Calculated properties

Within GGA-PBE, AuCl in P63/mmc (remark: without LO-TO splitting) is found to have a highest phonon wavenumber at q = 0 (without LO–TO splitting) of 82 1/cm.
Within PET-OMat-S (machine-learned potential), NiCoB2 in P21/m (remark: without LO-TO splitting) is found to have a highest phonon wavenumber at q = 0 (without LO–TO splitting) of 739 1/cm.
Within PET-OMAD-S (machine-learned potential), B2 RuZr in Pm3̄m, No. 221 (remark: without LO-TO splitting) is found to have a highest phonon wavenumber at q = 0 (without LO–TO splitting) of 181 1/cm.
CuPt-ordered InGaAs₂ in R3m, No. 160 was studied in PET-OMAD-S (machine-learned potential) (remark: without LO-TO splitting), where its highest phonon wavenumber at q = 0 (without LO–TO splitting) equals 240 1/cm.
LuYIn2O6 in Imm2 was studied in GGA-PBEsol (remark: without LO-TO splitting), where its highest phonon wavenumber at q = 0 (without LO–TO splitting) equals 634 1/cm.
Within PET-OMat-S (machine-learned potential), a two-dimensional structure of Sb₂S₃ (remark: without LO-TO splitting) is found to have a highest phonon wavenumber at q = 0 (without LO–TO splitting) of 279 1/cm.
Within GGA-PBEsol, B2 YAu in Pm-3m (remark: without LO-TO splitting) is found to have a highest phonon wavenumber at q = 0 (without LO–TO splitting) of 105 1/cm.
Hf₂P₂S in P3̄m1, No. 164 was studied in PET-OMAD-S+D3(BJ) (machine-learned potential) (remark: doubtful: it relaxed to a cell whose proportions differ from the given one's by over 8%; without LO-TO splitting), where its highest phonon wavenumber at q = 0 (without LO–TO splitting) equals 328 1/cm.
Within PET-OMat-S+D3(BJ) (machine-learned potential), MoSeTe in P6̄m2, No. 187 (remark: without LO-TO splitting) is found to have a highest phonon wavenumber at q = 0 (without LO–TO splitting) of 337 1/cm.
GaAlO₃ in R3̄c, No. 167 was studied in MACE-MPA-0 (machine-learned potential) (remark: without LO-TO splitting), where its highest phonon wavenumber at q = 0 (without LO–TO splitting) equals 671 1/cm.
Within MACE-MPA-0 (machine-learned potential), WTiCAl in R3m, No. 160 (remark: without LO-TO splitting) is found to have a highest phonon wavenumber at q = 0 (without LO–TO splitting) of 617 1/cm.
Within GFN1-xTB (tight binding), anatase TiO2 in I41/amd (+2% uniaxial strain along [110]) (remark: without LO-TO splitting) is found to have a highest phonon wavenumber at q = 0 (without LO–TO splitting) of 530 1/cm. Experiment gives unstrained TiO2 (anatase, I41/amd) a highest zone-centre phonon of 639 cm⁻¹ (powder, Raman).